| Crystal | Space group | Case | Functional | Remark | Result | experiment |
|---|---|---|---|---|---|---|
| monoclinic Zn16Si16Sb31As (20-1) surface | No. 5 | - | DFT (r2SCAN) | - | specific surface energy 0.7 J/m2 | - |
| monoclinic Ca8CoMn8Si7O32 | No. 8 | - | hybrid DFT (HSE06) | - | D_calc 3.55 g cm⁻³; formation energy ΔEcp relative to the most competing phases 23 meV atom⁻¹ | - |
| HgAs2 | C2/m | - | r2SCAN+D4 | - | shear elastic modulus 18 GPa; modulus of elasticity in tension 47 GPa | - |
| Pd3Au5 | P-4m2 | - | DFT (r2SCAN) | - | ΔHf -0.1 eV atom⁻¹ | - |
| monoclinic TlIn5Se7 (10-2) surface | No. 11 | - | r2SCAN+rVV10 | - | specific surface energy 0.4 J/m2 | - |
| Fe3Co3Si2 | R3m | - | r2SCAN+rVV10 | - | net magnetic moment μ 1.4 μB per atom | Fe1.5Co1.5Si (alloy, Fm-3m): saturation moment per atom = 1.405 μB (1.8 K, SQUID magnetometry) |
| monoclinic SbB3O6 | No. 5 | - | hybrid DFT (HSE06) | - | K_HSE06 56 GPa; modulus of rigidity from HSE06 37 GPa; elastic modulus E at the HSE06 level 90 GPa | - |
| monoclinic Pd4GaGe3 | No. 6 | - | DFT (r2SCAN) | - | shear elastic modulus 56 GPa; modulus of elasticity in tension 147 GPa | - |
| orthorhombic Y4BSe3 (201) surface | No. 65 | - | DFT (r2SCAN) | - | WF 3.0 eV | - |
| monoclinic Hf8Si(CN2)3N10 | No. 12 | treated as non-magnetic | r2SCANh | - | theoretical bandgap 2.4 eV | - |
| tetragonal NdZnSbO | No. 129 | start: r²SCAN | G0W0@r2SCAN | 4f levels left out | smallest direct energy gap from single-shot GW with r²SCAN orbitals and eigenvalues 0.94 eV; difference between the direct and fundamental band gaps (G0W0 from r2SCAN) 0.03 eV | - |
| cubic Lu2AuZn (110) surface | No. 225 | - | the study of adsorption in BEEF-vdW (on RPBE's structures) | - | BEEF-vdW ensemble uncertainty in the H adsorption energy 0.07 eV; σ(E_ads) of CO from the BEEF-vdW ensemble 0.20 eV; σ_BEEF-vdW(ΔE_ads(H) − ΔE_ads(CO)) 0.17 eV | - |
| hexagonal LaRh3PtB (0001) surface | No. 191 | sites: 1 | RPA, on RPBE's structures | - | E_ads(O) from the RPA -0.06 eV; RPA adsorption energy of CO -1.72 eV; ΔE_O* − ΔE_CO* at the RPA level 1.66 eV | - |
| orthorhombic Cd2ZnO3 | No. 44 | - | DFT (r2SCAN) | - | volume per atom 15 Å^3/atom | - |
| InGa3O6 | P-1 | - | DFT (r2SCAN) | - | shear elastic modulus 70 GPa; modulus of elasticity in tension 184 GPa | - |
| orthorhombic LaYbSe3 (130) surface | No. 63 | - | r2SCAN+rVV10 | - | WF 4.4 eV | - |